Computed values

Q: What does HSE06 give for ScAgSn (P63mc, No. 186) (remark: doubtful: it includes the strain energy of another functional's geometry)?
A: The formation enthalpy is -0.53 eV atom⁻¹.

Q: What does PBEsol give for PdAu2Zn (P4mm, No. 99) (remark: without LO-TO splitting)?
A: The top zone-centre optical mode is 207 1/cm.

Task: estimate the HSE06 result for Au3Sn6BiSb2 (C2/m).
Answer: near-Fermi-level density of states (DOS, window half-width ≈ 0.4 eV) 0.398 states/eV per atom and enthalpy of mixing ΔH_mix from the R-3m end members AuSn2Sb and AuSn2Bi 0.492 meV/atom

Task: estimate the r2SCAN result for cesium hexabromoniobate(V) (R-3m, No. 166) (remark: without LO-TO splitting).
Answer: top zone-centre optical mode 243 1/cm

Q: What does PBEsol give for anticotunnite sodium sulphide?
A: The highest Γ-point phonon frequency of the simulation cell is 252.7 1/cm.

As measured, unstrained BeO (P63mc) has a volume of 6.90 Å³/atom (diffraction).
Task: estimate the Tersoff (force field) result for BeO (I4/m) (+4.5% biaxial strain in the (001) plane).
Answer: average volume per atom 10.0 Å³/atom

Q: What does r2SCAN+rVV10 give for Cd3Hg2SeTe4 (I-4m2, No. 119)?
A: The harmonic average of the effective mass of holes over crystal directions is 0.128 m₀.

Q: What does r2SCAN+rVV10 give for BaZnGa2Ge (I-4m2, No. 119)?
A: The ρ × λ parallel to the c axis is 39.33 10⁻¹⁶ Ω m².

Q: What does SevenNet-0 (machine-learned potential) give for Bi4Se3O4 (Amm2, No. 38) (-3.6% (010) biaxial strain, out-of-plane dimension fixed)?
A: The total energy per atom referenced to zero strain is 24.69 meV/atom and the avg. in-plane stress (+ = tension) is -5.776 GPa.

Task: estimate the LDA result for NaLiTe (P4/nmm, No. 129).
Answer: formation enthalpy -1.01 eV atom⁻¹

Q: What does r2SCAN+rVV10 give for Cu2CrS4 (P-42m, No. 111) (+2% (001) biaxial strain, out-of-plane dimension fixed)?
A: The frequency of the lowest Γ-point optical mode (negative values denote imaginary frequencies) is 96.33 1/cm.

Task: estimate the PBEsol result for Cr8N (Fm-3m, No. 225) (remark: without LO-TO splitting).
Answer: top zone-centre optical mode 694 1/cm

Q: What does RPA@r2SCAN give for Ca2SeH2 (P-3m1, No. 164)?
A: The formation enthalpy is -1.25 eV atom⁻¹.

Q: What does DD-RSH-CAM+SOC give for ordered Rb0.75Li0.25I2 (Cm, No. 8)?
A: The calculated minimum vertical band gap is 2.273 eV.

In the lab, PtS (P42/mmc) shows a volume of 18.36 Å³/atom (diffraction).
Q: What does PBEsol give for cooperite (platinum(II) sulfide)?
A: The average volume per atom is 18.3 Å³/atom.

Task: estimate the PBEsol result for ZrNbSiC (P63mc, No. 186).
Answer: average volume per atom 14.6 Å³/atom

Task: estimate the PET-OMat-S (machine-learned potential) result for Mg2Zn2S3Te (Amm2, No. 38) (at p = 2 GPa).
Answer: average volume per atom 23.2 Å³/atom

Measurements on Ta2Co (I4/mcm) find a = 6.116, c = 4.969 Å (diffraction).
Q: What does r2SCAN give for Ta2Co (I4/mcm, No. 140)?
A: The cell parameter a is 6.080 Å, the cell length c is 4.965 Å, the mass per unit volume is 15.23 g/cc, the mean nearest-neighbor separation is 2.559 Å, the shortest Co–neighbor distance in the first coordination shell is 2.483 Å and the largest Co–ligand distance in the first coordination shell is 2.596 Å.

Task: estimate the DD-RSH-CAM result for ordered AlP0.5Sb0.5 (Pmc21, No. 26) (at p = 2 GPa).
Answer: calculated minimum vertical band gap 1.385 eV

In experiments on unstrained Ni3Sn (P63/mmc), the volume is 12.89 Å³/atom (diffraction).
Q: What does PBEsol give for Ni3Sn (P63/mmc, No. 194) (-0.8% biaxial strain parallel to (10-10))?
A: The average volume per atom is 12.3 Å³/atom.

Q: What does PBEsol give for Mg3ZnO4 (Cmmm) (remark: without LO-TO splitting)?
A: The top zone-centre optical mode is 557 1/cm.

Task: estimate the SevenNet-l3i5 (machine-learned potential) result for CaLa2TiO6 (R3, No. 146).
Answer: Voigt–Reuss–Hill shear modulus 51.24 GPa, VRH Young's modulus 131.1 GPa, elastic stiffness coefficient c11 226.5 GPa, elastic stiffness coefficient c12 105.8 GPa, elastic stiffness coefficient c13 62.21 GPa and elastic stiffness coefficient c33 93.99 GPa

Q: What does r2SCAN give for FePtSi2 (P4/mmm, No. 123)?
A: The near-Fermi-level density of states (DOS, window half-width ≈ 0.2 eV) is 0.266 states/eV per atom, the mean Fermi speed is 7.615 10⁵ m/s, the spin polarization near EF is 9.93 % and the maximum local spin moment is 1.725 μ_B.

Task: estimate the PET-OMAD-S (machine-learned potential) result for Cd5SSe3Te (R3m, No. 160) (at p = 8 GPa).
Answer: average volume per atom 25.3 Å³/atom

Q: What does HSE12 give for B11 TiAu (P4/nmm, No. 129) (under +3.38% shear between [110] and [001]) (remark: without LO-TO splitting)?
A: The top zone-centre optical mode is 314 1/cm.

Experimentally, PtCu3 (Pm-3m) has a formation enthalpy of -43.19 kJ/mol (powder, direct synthesis calorimetry).
Task: estimate the OFR2 result for PtCu3 (Cmmm, No. 65).
Answer: formation enthalpy -0.12 eV atom⁻¹

Task: estimate the r2SCAN+D3(BJ) result for K2PdS2 (Immm).
Answer: calculated band-gap energy 1.32 eV

Q: What does PET-OMAD-S (machine-learned potential) give for Si4GeSn3 (R3m) (-2% biaxial strain in the (0001) plane)?
A: The frequency of the lowest Γ-point optical mode (negative values denote imaginary frequencies) is 36.72 1/cm.

Task: estimate the PBEsol result for TaSi (P213).
Answer: near-Fermi-level density of states (DOS, window half-width ≈ 0.2 eV) 0.330 states/eV per atom

Task: estimate the r2SCAN result for VCrB2 (Amm2) (at 10 GPa).
Answer: near-Fermi-level density of states (DOS, window half-width ≈ 0.2 eV) 0.500 states/eV per atom and mean Fermi speed 3.790 10⁵ m/s

Task: estimate the HSE06 result for TaMo7 (P4/mmm).
Answer: bulk modulus B 279 GPa

Q: What does r2SCAN+rVV10 give for WMo2Se2Te4 (P3m1, No. 156) (+2% biaxial strain parallel to (0001))?
A: The cell parameter a is 3.520 Å, the cell length c is 21.31 Å, the mass per unit volume is 7.583 g/cc, the mean nearest-neighbor separation is 2.672 Å, the shortest Te–neighbor distance in the first coordination shell is 2.716 Å and the largest Te–ligand distance in the first coordination shell is 2.717 Å.